Simulation summary

Task: estimate the mBJ result for rock-salt barium telluride (biaxially strained by +1% in the (110) plane) (remark: doubtful).
Answer: electron effective mass m* 0.43 m0

Task: estimate the DFT (LDA) result for gallium antimonide (GaSb) (external pressure of 4 GPa).
Answer: electron effective mass m* 0.12 m0
Measurements on GaSb (F-43m) at ambient pressure find an electron mass of 0.042 m_e.

Q: What does DFT-PBE give for cubic SrF2 [Fm-3m] (at 15 GPa)?
A: The electron effective mass m* is 0.51 m0.

Q: What does PW91 give for potassium chloride (KCl)?
A: The electron effective mass m* is 0.45 m0.
Experimentally, it has an electron mass of 0.92 m_e (polaron, cyclotron resonance).

Q: What does DFT (LDA) give for tetragonal CdPbSe2 [No. 115]?
A: The electron effective mass m* is 0.28 m0.

Task: estimate the DFT-PBEsol result for antifluorite lithium sulfide (biaxially strained by +2.4% in the (111) plane, cell otherwise fixed).
Answer: electron effective mass m* 0.40 m0

Task: estimate the revPBE result for Ca4Te3S [Pm-3m].
Answer: electron effective mass m* 0.35 m0

Task: estimate the revPBE result for B1 calcium telluride.
Answer: electron effective mass m* 0.35 m0

Task: estimate the DFT (LDA) result for tetragonal TiSiC2 [No. 115] (remark: doubtful: the gap is so narrow that the bands may be inverted).
Answer: electron effective mass m* 0.49 m0

Task: estimate the WC result for zinc-blende aluminum phosphide.
Answer: electron effective mass m* 0.32 m0

Q: What does GLLB-SC give for MgBeSe2 [P3m1]?
A: The electron effective mass m* is 0.24 m0.

Q: What does PBE+D3(BJ) give for cadmium telluride (CdTe) (biaxially strained by +1.5% in the (001) plane, cell otherwise fixed)?
A: The electron effective mass m* is 0.06 m0.
Measurements on unstrained CdTe (zincblende, F-43m) find an electron mass of 0.1 m_e (300 K).

Task: estimate the DFT-PBEsol result for indium phosphide (InP).
Answer: electron effective mass m* 0.04 m0
When InP (F-43m) is measured, the electron mass is 0.08 m_e (300 K).

Q: What does WC give for gallium phosphide (GaP) (external pressure of 8 GPa)?
A: The electron effective mass m* is 0.31 m0.
In the lab, GaP (F-43m) shows an electron mass of 0.25 m_e (n-type, cyclotron mass, B along [100], pulsed-field cyclotron resonance).

Q: What does DFT-PBEsol give for ScNiSb [F-43m] (on the lattice of LuNiSb) (remark: doubtful: the gap is so narrow that the bands may be inverted)?
A: The electron effective mass m* is 0.84 m0.

Task: estimate the DFT-PBE result for zinc-blende GaAs [F-43m] (at 2 GPa).
Answer: electron effective mass m* 0.02 m0
As measured, GaAs (F-43m) at ambient pressure has an electron mass of 0.067 m_e (bulk).

Task: estimate the DFT-PBEsol result for Ga4PAs3 [P-43m].
Answer: electron effective mass m* 0.05 m0
When GaP0.25As0.75 (alloy, F-43m) is measured, the electron mass is 0.15 m_e (5.7e+18 carriers per cm³, 300 K, n-type, reflectivity and Faraday rotation).

Task: estimate the mBJ result for cubic perovskite CsHgF3 (external pressure of 10 GPa).
Answer: electron effective mass m* 0.45 m0

Task: estimate the DFT-r2SCAN result for half-Heusler HfPtGe.
Answer: electron effective mass m* 1.00 m0

Q: What does DFT-PBEsol give for 3C-silicon carbide [No. 216] (ε_[110] = -2%, uniaxial)?
A: The electron effective mass m* is 0.29 m0.
In experiments on unstrained SiC (zincblende, F-43m), the electron mass is 0.31 m_e.

Q: What does rSCAN give for Rb3KF4 [Pm-3m]?
A: The electron effective mass m* is 0.49 m0.

Q: What does DFT-PBEsol give for orthorhombic ordered Mg0.5Zn0.5S0.5Se0.5 [No. 25] (biaxially strained by +1.6% in the (010) plane)?
A: The electron effective mass m* is 0.17 m0.

Q: What does r²SCAN+D3(BJ) give for tetragonal ordered AlP0.25As0.75 [No. 121]?
A: The electron effective mass m* is 0.31 m0.

Task: estimate the GLLB-SC result for zinc-blende CdS [F-43m] (+2.4% biaxial strain in the (001) plane).
Answer: electron effective mass m* 0.17 m0
As measured, unstrained CdS (phase not stated) has an electron mass of 0.21 m_e (weighted average over directions).

Task: estimate the GLLB-SC result for zinc-blende BP [F-43m] (at 12 GPa).
Answer: electron effective mass m* 0.32 m0
Experiment gives BP (zincblende, F-43m) at ambient pressure an electron mass of 0.67 m_e (300 K).

Q: What does rVV10 give for rhombohedral KYS2 [No. 166]?
A: The electron effective mass m* is 0.56 m0.

Task: estimate the SCAN result for trigonal ScYGaN3 [No. 156].
Answer: electron effective mass m* 0.38 m0

Task: estimate the WC result for Ca2AsCl [R-3m].
Answer: electron effective mass m* 0.44 m0

Q: What does DFT-PBE give for InAlN2 [R-3m]?
A: The electron effective mass m* is 0.24 m0.

Q: What does AM05 give for rhombohedral potassium azide (KN3) [No. 166]?
A: The electron effective mass m* is 1.13 m0.

Task: estimate the PBE+D3(BJ) result for hexagonal Li3Sb [P63/mmc].
Answer: electron effective mass m* 0.27 m0

Task: estimate the PBEsol+SOC result for antifluorite lithium telluride [No. 225].
Answer: electron effective mass m* 0.35 m0